Computed values

Calculations on CsTlCu2I4 (I222) with LDA (remark: doubtful: it includes the strain energy of another functional's geometry) yield a formation enthalpy of -0.73 eV atom⁻¹. With LAK, we obtain for TaWIr6 (P-6m2) ((0001)-plane biaxial strain: +2%) a DOS within ~0.2 eV of EF of 0.405 states/eV per atom. With r2SCAN, we obtain for yttrium arsenide (Pm-3m) (in the unit cell of YSb) a DOS within ~0.2 eV of EF of 0.361 states/eV per atom. Calculations on Sn3Si4C5 (P3m1) with HSE06 (remark: doubtful: it includes the strain energy of another functional's geometry) yield a formation enthalpy of 0.95 eV atom⁻¹. With r2SCAN, we obtain for Ti2Co3Si (P63/mmc) a formation enthalpy of -0.52 eV atom⁻¹. With LDA, we obtain for VPt3 (P63/mmc) (spins ferromagnetic) (remark: doubtful: it includes the strain energy of another functional's geometry) a formation enthalpy of -0.44 eV atom⁻¹. As measured, VPt3 (I4/mmm) has a formation enthalpy of -110 kJ/mol (direct synthesis calorimetry at 1473 K). Calculations on Pt3Cu7 (Cm) with PBEsol yield a formation enthalpy of -0.07 eV atom⁻¹. Calculations on TiMn2Ga5 (I4/mmm) with TASK yield a DOS within ~0.2 eV of EF of 0.280 states/eV per atom, a spin polarization ratio near the Fermi energy of -35.91 % and a largest on-site spin moment of 3.555 Bohr magnetons.